GaBP$_{2}$ (space group R3m, #160) by MACE-MPA-0+D3(BJ) (machine-learned potential) => volume 15 A^3/atom
YCl (space group R-3m, #166) by DFT (PBE) => electronic DOS in a window of about ±0.2 eV centered on the Fermi energy 1.605 states/eV per atom, mean Fermi velocity ⟨v$_{F}$⟩ 0.872 10⁵ m/s
Cu3Al5 (space group Pmm2), Ga substituting for Al (site 3 of 4), 20% Ga by DFT (PBEsol) => electronic DOS in a window of about ±0.4 eV centered on the Fermi energy 0.330 states/eV per atom
ordered CdSn$_{0.5}$Ge$_{0.5}$O$_{3}$ (space group R3, #146) by DFT (PBEsol) => enthalpy of formation -1.5 eV atom⁻¹
TiAl4 (space group C2/m), (100) surface, 7.2 Å film by DFT (PBE) => average nearest-neighbor distance 2.739 Å, film thickness (nucleus to nucleus) 6.394 Å, minimum interatomic distance 2.686 Å
WAl12 (space group Im-3), neutral Al interstitial, 26-atom cell, Al-rich by DFT (PBE) => energy of formation 2.1 eV
PbSiGe$_{2}$(11-20) slab (space group P3m1, #156), d$_{slab}$ = 10.6 Å by DFT (PBE) => specific surface energy 0.6 J/m²
Sn$_{3}$CSi$_{20}$ (space group P3m1, #156) by MACE-MPA-0 (machine-learned potential) => volume 21 A^3/atom
ZrTe$_{2}$ (space group P-3m1, #164) by DFT-LDA (remark: doubtful: it includes the strain energy of another functional's geometry) => enthalpy of formation -0.9 eV atom⁻¹ [experimental value: formation enthalpy -294.1 kJ/mol (powder, 298.15 K, fluorine combustion calorimetry)]
BaTiO$_{3}$ (space group Amm2, #38) by DFT (PBEsol) => unit-cell parameter a 3.961 Å, lattice parameter b 5.684 Å, lattice constant c 5.706 Å [experimental value: a = 3.986, b = 5.674, c = 5.69 Å (diffraction, on the paper's own axes)]
ordered AlAs$_{0.75}$Sb$_{0.25}$ (space group Pmm2, #25) by DFT-LDA => conduction-band effective mass 0.19 m₀
ordered Ga$_{0.6}$Al$_{0.4}$P(11-20) slab (space group R3m, #160), d$_{slab}$ = 3.9 Å by DFT (PBE) => average nearest-neighbor distance 2.304 Å, film thickness (nucleus to nucleus) 2.341 Å, minimum interatomic distance 2.302 Å